Simulation summary

Crystal, Space group, System, Theory, Remark, Result, experimental value
bcc-Mo Σ5 (001) twist grain boundary containing N, -, "interstitial impurity, 1.01 impurity atoms per nm²", LAK + Landauer transport, the same calculation in r2SCAN missed its lab check on pure metals' clean boundaries; may not be converged, solute contribution to the specific grain boundary resistance 0.060 fΩ m²; resistance-area product 1.24 fΩ m²; mean electron reflection probability 59.8 %; area-normalized Landauer conductance 0.4806 ×10¹⁵ S/m², -
reaction [Fe(H2O)6]³⁺ + C2H4N4 ⇌ [Fe(C2H5N4)(OH)(H2O)4]³⁺ + H2O in aqueous solution, -, "ligand, in any protonation state: 3-amino-1,2,4-triazole", r²SCAN-D4/SMD//B3LYP-D4 with no outer waters, the same calculation in ωB97M-V/SMD missed its lab check; the method's mean absolute error on like measurements is 8.8 log units, lg K for complex formation at 25 °C 7.4, -
Al(CH3)ClF on Al/Ir-terminated IrAl(110), -, -, RPBE//rev-vdW-DF2, the same calculation in rev-vdW-DF2 missed its lab check, "adsorption energy ΔE_ads (exothermic negative) -1.15 eV; energy of formation from Al(s), CH4(g), HCl(g), HF(g) and H2(g) -2.81 eV", -
amorphous In-Ga-Zn oxide (In:Ga:Zn = 2:1:2), -, "O atom (bonded to 2 Ga and 1 Zn; 3.55 Å from the defect) at an O vacancy (charge 0; the missing O was bonded to 1 In and 2 Ga; nearest metals Ga at 1.6 Å, Ga at 1.6 Å, In at 2.7 Å, Ga at 3.2 Å and Zn at 3.3 Å)", LAK on r²SCAN geometries, such values missed their lab check; a learned potential made the glass, ¹⁷O quadrupole coupling constant (C_Q) 4.18 MHz, -
amorphous Si3N4 with 4.3×10¹⁴ cm⁻² NH2 and 4.3×10¹⁴ cm⁻² NH, -, "reaction N-H* + AlCl3 → N-AlCl2* + HCl, 1.16 nm² periodic slab model", HSE06-D3(BJ)//r²SCAN+rVV10, not checked against measurements; its edge-sharing tetrahedra may be unusually reactive; one patch of a glass that a learned potential made; the adsorbed by-product has given its proton to another atom; the slab has a lower form, reaction energy from the separated reactants to the adsorbed products -2.18 eV; by-product desorption energy 0.99 eV, -
amorphous In-Ga-Zn oxide (In:Ga:Zn = 4:2:3), -, "Zn atom (bonded to 4 O; 3.57 Å from the defect) at interstitial H (charge -1; as H on metal; nearest metals Zn at 1.6 Å, In at 2.1 Å, In at 2.9 Å, In at 3.0 Å and In at 3.1 Å)", r2SCAN meta-GGA, such values missed their lab check; a learned potential made the glass; usually not the lowest form at this charge, zinc-67 quadrupolar coupling C_Q -28.9 MHz; electric-field-gradient (EFG) asymmetry η 0.70, -
atomic I adsorbed on Co(0001), -, -, rev-vdW-DF2, this method missed its lab check on binding energies, "ΔG_ads (harmonic approximation, 200 °C, 10 Pa) -2.26 eV; ΔG_ads (harmonic approximation, 300 °C, 10 Pa) -2.06 eV; ΔG_ads (harmonic approximation, 400 °C, 10 Pa) -1.85 eV", -
Zr3N4 (zirconium(IV) nitride), Pnma, -, rev-vdW-DF2, -, V/N 12.4 Å³ per atom, Zr3N4 (I-43d): volume 10.94 Å³/atom (diffraction)
an adatom of Pt on free-standing monolayer InSe, -, -, HSE06 hybrid DFT, a hybrid suits the metal reservoir poorly; not checked against measurements, E^f[D^0] with fcc Pt as the Pt reservoir 1.33 eV, -
I substituting for one Nb atom at a depth of 4.1 Å in Si-terminated NbSi2(10-12), -, I moves off-site on relaxation, r²SCAN+rVV10 on rescaled rev-vdW-DF2 geometries, the same calculation in rev-vdW-DF2 missed its lab check on pure metals; a host atom moved far off its site, "substitution energy of I for Nb (I referenced to gas-phase HI minus ½ H2, Nb to solid Nb) 6.58 eV", -
Pt(111) with 8.4 O/nm² on the terrace, -, "etch step *PtO + *O → PtO2(g) (the Pt is an adatom, and takes O from the terrace), in-plane supercell area: 1.07 nm2", transition-state theory on r²SCAN+rVV10, not checked against measurements; the products lie above the transition state; the saddle may be that of another motion, log10[k(25 °C)/s⁻¹] for crossing the barrier 4.5; log10[k(250 °C)/s⁻¹] for crossing the barrier 8.1; log10[k(600 °C)/s⁻¹] for crossing the barrier 10.1, -
a-HfO2 (6.7 OH/nm²), -, "MoF6 adsorbed, 1.19 nm² periodic slab model", transition-state theory on optB88-vdW//r²SCAN+rVV10, not checked against measurements; includes a rearrangement of the surface; one patch of a glass that a learned potential made, Arrhenius activation energy of molecular desorption at 250 °C 2.17 eV; common logarithm of k_des in s⁻¹ for the molecularly adsorbed species leaving intact at 150 °C -8.5; common logarithm of k_des in s⁻¹ for the molecularly adsorbed species leaving intact at 250 °C -3.5; common logarithm of k_des in s⁻¹ for the molecularly adsorbed species leaving intact at 350 °C -0.1; common logarithm of k_des in s⁻¹ for the molecularly adsorbed species leaving intact at 450 °C 2.3, -
gas-phase ligand exchange between CrO2Cl2 and AlH3 to form CrH(O)2Cl and AlH2Cl, -, -, transition-state theory with Eckart tunneling on ωB97M-V//ωB97X-D3(BJ), "not checked against measurements; overstated, as the saddle lies below the reactants; the pair may be trapped as a complex", common logarithm of the limiting high-pressure reaction probability per collision at 100 °C -2.0; common logarithm of the limiting high-pressure reaction probability per collision at 200 °C -2.4; common logarithm of the limiting high-pressure reaction probability per collision at 300 °C -2.6; common logarithm of the limiting high-pressure reaction probability per collision at 400 °C -2.8, -
"Au_3/θ-TaN(0001)-Ta (clean surface, Ta-terminated)", -, unreacted with the surface, DFT (PBEsol), the same calculation in r2SCAN+rVV10 missed its lab check, energy of the heaped or upright form less the flat-lying form 1.63 eV, -
the gas-phase dissociative electron attachment e⁻ + c-C4H7F → C4H6F⁻ (SMILES F[C]1CCC1) + H, -, parent molecule: fluorocyclobutane, ωB97M-V//ωB97X-D3(BJ), not checked against measurements, thermochemical reaction threshold ΔE(0 K) 3.85 eV, -
perovskite-phase CaTiO3 with La occupying 6 of the Ca sites and Al occupying 6 of the Ti sites in 8 formula units, -, "one quasi-random cell, stress-free, space group Amm2, pseudocubic axes a ≤ b ≤ c", DFT (PBEsol), the same calculation in PBEsol on the r2SCAN+rVV10 structure missed its lab check, optical dielectric constant ε_opt (E ∥ a) 5.00; clamped-ion permittivity along the b axis 4.97; high-frequency dielectric constant along c 4.97, -